We ran DFT-PBEsol on CoMoNb₂ (P4/mmm, #123) and found that its volume is 15.1 Å³ per atom.
When Ba₂SnTe₃ (C2/c, #15) (ε_biax = +1.5% in the (001) plane, all other strains zero) is calculated with B1WC, the computed smallest direct gap is 2.614 eV.
When BNiRh₂Sc (P4/mmm, #123) is calculated with mBEEF (remark: doubtful: it includes the strain energy of another functional's geometry), the formation energy is -0.76 eV per atom.
We ran DFT-r2SCAN on C18H16Cl2N4Pd (P-1) (at 2 GPa) (remark: doubtful) and found that its hole mass (harmonic mean over directions) is 5.085 m_e.
When NaSn2As2 (R-3m) (-1.5% uniaxial strain along [1-100]) is calculated with DFT-PBEsol, the volume is 25.3 Å³ per atom. Experimentally, unstrained NaSn2As2 (R-3m) has a volume of 25.55 Å³/atom (diffraction).
We ran r2SCAN+rVV10 on As₃BiRu₂ (Pm, #6) and found that its onset of strong absorption (10 per μm) is 1.024 eV, its reflectance at 589 nm is 47.40 %, its refractive index at 589 nm is 4.947, its extinction coefficient at 589 nm is 1.501, its refractive index at 193 nm is 1.161 and its extinction coefficient at 193 nm is 2.633.
When AuLuSSe (C2/m, #12) is calculated with N12-SX, the computed smallest direct gap is 1.764 eV.
When AlNb₃TiW₃ (R3, #146) (+0.75% strain applied along the [112̄0] axis) is calculated with DFT-PBEsol, the volume is 16.3 Å³ per atom.
We ran SCAN on Fr2HfH6 (P-3m1) and found that its computed band gap is 2.40 eV.
When Hf₂Se₄Te₂Zr (P3m1, #156) is calculated with r2SCAN+rVV10, the formation energy is -1.37 eV per atom.
When CdZn4Se5 (I-4m2) (on the lattice of PbZn4Se5) is calculated with MS2, the hole mass (harmonic mean over directions) is 0.241 m_e.
When Ni4B3 (Pnma) (at 6 GPa) is calculated with DFT-r2SCAN, the computed band gap is 0.00 eV.
When H₆MgSr₂ (P3̄m1, #164) (+2% axial strain along [112̄0] at fixed cross-section) is calculated with DFT-HSE06, the computed smallest direct gap is 4.029 eV, the energy relative to the unstrained cell is 1.300 meV/atom and the uniaxial stress, positive in tension is 1.862 GPa.
When F₆IrNa₂ (P3̄1m, #162) (pressurized to 7.5 GPa) is calculated with vdW-DF-cx, the computed band gap is 0.00 eV.
When Ba2CuF6 (I4/mmm) is calculated with DFT-PBEsol, the density of states within about 0.2 eV of the Fermi level is 0.385 states/eV per atom and the largest spin moment on one atom is 0.000 μB.
When AgNi₂Sn₆ (C2/m, #12) (biaxially strained by -0.75% in the (001) plane) is calculated with DFT-PBEsol, the volume is 20.8 Å³ per atom.
When Cu₂MgSSe₃Si (P1, #1) (P1 ordering, 67% unlike pairs) is calculated with SevenNet-l3i5 (machine-learned potential), the volume is 21.7 Å³ per atom.
We ran rev-vdW-DF2 on 1T-S₂V (ε_biax = -1.5% in the (101̄0) plane, all other strains zero) and found that its density of states within about 0.2 eV of the Fermi level is 0.697 states/eV per atom, its mean Fermi velocity is 3.333 10⁵ m/s, its energy relative to the unstrained cell is 3.626 meV/atom and its mean in-plane stress, positive in tension is -2.245 GPa.
We ran DFT-HSE06 on CoPSe (P21/c) (+2.4% biaxial strain in the (100) plane, other dimensions held) and found that its mean distance to the nearest neighbour is 2.261 Å, its shortest distance from Co to its first shell of neighbours is 2.227 Å and its longest distance from Co to its first shell of neighbours is 2.437 Å.
When SnGe12Pb3 (Pm) is calculated with DFT-r2SCAN, the formation energy is 0.12 eV per atom.
We ran DFT-PBEsol on CoN (P6₃mc, #186) and found that its density of states within about 0.2 eV of the Fermi level is 0.651 states/eV per atom, its mean Fermi velocity is 4.357 10⁵ m/s and its energy relative to the zinc blende structure is 59.82 meV/atom.
When ordered GeSe₀.₅Te₀.₅ (Pmn2₁, #31) is calculated with DFT (LDA), the volume is 23.4 Å³ per atom.
When CoPtTiZn (F4̄3m, #216) (lattice parameters set to TiCoNiZn values) is calculated with DFT-r2SCAN, the elastic constant C12 is 290.9 GPa, the elastic constant C44 is 164.1 GPa, the largest spin moment on one atom is 1.228 μB, the Poisson's ratio (Hill average) is 0.361, the longitudinal speed of sound in a polycrystal is 5.984 km/s and the transverse speed of sound in a polycrystal is 2.791 km/s.
We ran DFT-PBEsol on Ge₂Ni₂Np (I4/mmm, #139) (remark: not the ground state; doubtful) and found that its density is 10.67 g/cm³, its mean distance to the nearest neighbour is 2.480 Å, its lattice constant c is 9.794 Å and its mean distance from the Ni site to its 4 nearest neighbours is 2.331 Å. Experimentally, it has c = 9.556 Å (ThCr2Si2 type).
When ordered Hf₀.₅Ti₀.₅Rh₃ (P4/mmm, #123) (biaxially strained by -1.2% in the (001) plane) is calculated with DFT-HSE06, the density of states within about 0.2 eV of the Fermi level is 0.593 states/eV per atom, the energy relative to the unstrained cell is 5.053 meV/atom and the mean in-plane stress, positive in tension is -5.106 GPa.
We ran r2SCAN+rVV10 on C₃H₂₀N₄Se₁₀ (Fmm2, #42) (lattice parameters set to C₃H₂₀N₄S₁₀ values) and found that its electron effective mass is 0.90 electron masses.
We ran r2SCAN+SOC on IrO2 (P42/mnm) (+3.38% shear strain between [100] and [001]) and found that its computed band gap is 0.00 eV. When unstrained IrO2 (rutile, P42/mnm) is measured, the band gap is 0 eV (metallic, no gap).
We ran DFT-HSE06 on C₄Si₃ (C2/m, #12) (+1.5% shear, axes [100] and [010]) and found that its electron effective mass is 0.38 electron masses.
When Sr2RhCoN (P4/mmm) is calculated with DFT-PBEsol, the magnetic moment is 0.30 μB per atom.
We ran PBEsol+DMFT on AlGdPd (Pnma, #62) and found that its largest lasting moment of a d shell in the paramagnet is 0.009 μB, its largest instantaneous moment of a d shell is 0.766 μB and its mass enhancement of the quasiparticles is 1.004.
We ran SevenNet-0 (machine-learned potential) on ZnRhCo2C (P4/mmm) and found that its shear modulus (Hill average) is 67.80 GPa, its Young's modulus (Hill average) is 183.1 GPa, its elastic constant C11 is 325.9 GPa, its elastic constant C12 is 140.1 GPa, its elastic constant C13 is 130.2 GPa and its elastic constant C33 is 380.9 GPa.
We ran PET-MAD-S 1.6+D3(BJ) (machine-learned potential) on ordered Mg₀.₂₅Hg₀.₇₅Se₀.₂₅Te₀.₇₅ (R3m, #160) and found that its formation energy is -0.46 eV per atom.